LiGeNbO5 (Pnma), -1% uniaxial strain along [100] / DFT (PBE) / volume per atom 13 A^3/atom [expt.: unstrained LiGeNbO5 (Pnma): volume 12.18 Å³/atom (diffraction)]
antifluorite rubidium sulphide / DFT (PBEsol) / volume per atom 38 A^3/atom [expt.: volume 37.31 Å³/atom (diffraction)]
SiO2 (silicon dioxide) (Ima2, no. 46), (001)-plane biaxial strain: -1.6% / non-SCC DFTB (tight binding) / volume per atom 16 A^3/atom [expt.: unstrained SiO2 (P3121): volume 12.56 Å³/atom (diffraction)]
ordered Cd0.5Zn0.5Te (R3m, no. 160) / Stillinger-Weber (force field) / volume per atom 31 A^3/atom
Mo3WS8 (Imm2), +0.5% biaxial strain in the (010) plane / DFT-LDA / volume per atom 17 A^3/atom
GaP (gallium(III) phosphide) (P-6m2, no. 187) / r2SCAN+rVV10 / volume per atom 23 A^3/atom [expt.: GaP (F-43m): volume 20.24 Å³/atom (diffraction)]
γ-Si3N4 (Fd-3m), at 16 GPa / PBE+D4 / volume per atom 8 A^3/atom [expt.: Si3N4 (P63/m) at ambient pressure: volume 10.40 Å³/atom (295 K, diffraction)]
WSO6 (P4/mmm, no. 123) / PET-OMAD-S (machine-learned potential) / volume per atom 12 A^3/atom
WSe3 (tungsten triselenide) (Pm-3m, no. 221) / DFT (PBEsol) / volume per atom 29 A^3/atom
ordered Al0.5In0.5GaO3 (P-3m1, no. 164) / DFT (PBE) / volume per atom 11 A^3/atom
Fe6Co6PtNi (P4mm, no. 99) / PET-OMat-S (machine-learned potential) / volume per atom 12 A^3/atom
Y5V2O12 (C2/m) / PBE+U / volume per atom 13 A^3/atom
Ga2Al2N3P (P3m1, no. 156) / PET-OMat-S (machine-learned potential) / volume per atom 13 A^3/atom
zinc-blende cadmium(II) telluride / DFT (PBE) / volume per atom 36 A^3/atom [expt.: volume 34.01 Å³/atom (diffraction)]
In2GaScN4 (Pm) / r2SCAN meta-GGA / volume per atom 14 A^3/atom
HfCoVSi2 (I-4m2, no. 119) / DFT (PBE) / volume per atom 15 A^3/atom